DFT results

Q: What does PBEsol give for Ga2 In1 N3 (space group P3m1) (-1.2% strain applied along the [1-100] axis)?
A: The volume is 12.6 Å³ per atom.

Q: What does CHGNet 0.3.0 (machine-learned potential) give for Ruddlesden–Popper KLaTiO4 (ε_biax = -2% in the (001) plane)?
A: The volume is 14.4 Å³ per atom.
In the lab, unstrained KLaTiO4 (P4/nmm) shows a volume of 14.20 Å³/atom (298 K, diffraction).

Task: estimate the PBE result for Au3La (space group Fm-3m).
Answer: volume 22.7 Å³ per atom

Q: What does r2SCAN give for Zn2SSe (space group P3m1)?
A: The volume is 21.1 Å³ per atom.

Q: What does LDA give for fluorite TiO2 (space group Fm-3m)?
A: The volume is 8.8 Å³ per atom.
As measured, TiO2 (P42/mnm) has a volume of 10.41 Å³/atom (diffraction).

Task: estimate the r2SCAN result for cubic CsCdBr3.
Answer: volume 34.2 Å³ per atom
As measured, it has a volume of 30.28 Å³/atom (diffraction).

Task: estimate the MACE-MPA-0 (machine-learned potential) result for Ba2 Fe1 Nb1 O6 (space group P4/mmm) (ε_biax = -0.75% in the (001) plane).
Answer: volume 13.9 Å³ per atom

Task: estimate the PBEsol result for O6 Ti3 V1 (space group Pm) (-2% strain applied along the [010] axis).
Answer: volume 10.3 Å³ per atom

Q: What does MACE-MPA-0 (machine-learned potential) give for Al3 Ga2 P5 (space group I-4m2)?
A: The volume is 20.8 Å³ per atom.

Q: What does PBE give for B2 NiAl (ε_biax = -1.5% in the (111) plane)?
A: The volume is 11.8 Å³ per atom.
When unstrained NiAl (Pm-3m) is measured, the volume is 11.96 Å³/atom (diffraction).

Q: What does SevenNet-0 (machine-learned potential) give for Au2 P1 Pb1 Sb1 (space group Amm2)?
A: The volume is 26.5 Å³ per atom.

Task: estimate the MACE-MPA-0 (machine-learned potential) result for Mo1 P2 (space group C2/m).
Answer: volume 14.8 Å³ per atom

Q: What does PET-OMat-S (machine-learned potential) give for paraelectric LiNbO3 (ε_biax = +0.5% in the (11-20) plane)?
A: The volume is 11.1 Å³ per atom.
When unstrained LiNbO3 (R-3c) is measured, the volume is 10.29 Å³/atom (diffraction).

Q: What does PET-OMAD-S (machine-learned potential) give for Mg3ZnO4 (space group Pm-3m)?
A: The volume is 9.5 Å³ per atom.

Q: What does PBEsol give for Ti2WN3 (space group P-3m1)?
A: The volume is 9.5 Å³ per atom.

Q: What does MACE-MPA-0 (machine-learned potential) give for Si8 Ti3 V1 Zr4 (space group Pm)?
A: The volume is 16.1 Å³ per atom.

Task: estimate the MACE-MPA-0 (machine-learned potential) result for 2H-BaMnO3 (space group P63/mmc) (remark: not the ground state).
Answer: volume 14.4 Å³ per atom
Experimentally, BaMnO3 (P63/mmc) has a volume of 13.54 Å³/atom (diffraction).

Task: estimate the PBEsol result for anyuiite (Pb2Au).
Answer: volume 26.6 Å³ per atom
Experiment gives it a volume of 25.13 Å³/atom (diffraction).

Q: What does AM05 give for Mo1 N2 Nb1 (space group P-3m1) (ε_biax = -2% in the (0001) plane)?
A: The volume is 9.9 Å³ per atom.

Q: What does SevenNet-0 (machine-learned potential) give for Al3 Mn1 (space group Pm-3m)?
A: The volume is 14.1 Å³ per atom.

Q: What does LDA give for Co2 Si2 Ti1 V1 (space group P21/m) (ε_biax = +2% in the (001) plane)?
A: The volume is 12.2 Å³ per atom.

Task: estimate the PBE result for sodalite-type Ca4Al6O13 (ε_biax = -2% in the (001) plane).
Answer: volume 14.9 Å³ per atom
In experiments on unstrained Ca4Al6O13 (I-43m), the volume is 15.12 Å³/atom (diffraction).

Task: estimate the PET-OMat-S (machine-learned potential) result for S2 Se1 Zn3 (space group P3m1).
Answer: volume 21.3 Å³ per atom

Q: What does PET-MAD-S 1.6 (machine-learned potential) give for Al2 Ga2 N3 Sb1 (space group Pm) (ε_biax = -2.25% in the (001) plane)?
A: The volume is 14.3 Å³ per atom.

Q: What does PET-OMat-S (machine-learned potential) give for C1 Nb2 O2 Ta1 (space group Cm) (+1.5% strain applied along the [010] axis)?
A: The volume is 11.5 Å³ per atom.

Task: estimate the revTPSS result for Ga1 In3 S6 (space group R3) (ε_biax = +3% in the (0001) plane).
Answer: volume 22.0 Å³ per atom

Task: estimate the LDA result for HfWGeSiO8 (space group P-1).
Answer: volume 10.0 Å³ per atom

Task: estimate the PBEsol result for Ni5 Pd3 (space group Pm) (ε_biax = -2.4% in the (001) plane).
Answer: volume 11.9 Å³ per atom

Task: estimate the PBEsol result for Bi1 Ga1 Mn2 Pt2 (space group R3m) (spin-restricted).
Answer: volume 18.0 Å³ per atom

Task: estimate the GFN1-xTB (tight binding) result for Ge2 Si1 Sn1 (space group Pm) (ε_biax = +1.5% in the (100) plane).
Answer: volume 25.8 Å³ per atom

Task: estimate the LDA result for Mo1 Se1 Te1 (space group P-3m1).
Answer: volume 21.5 Å³ per atom

Q: What does modified Tersoff (force field) give for hexagonal diamond Si (space group P63/mmc) (+1% strain applied along the [1-100] axis)?
A: The volume is 20.2 Å³ per atom.
As measured, unstrained Si (Fd-3m) has a volume of 20.02 Å³/atom (diffraction).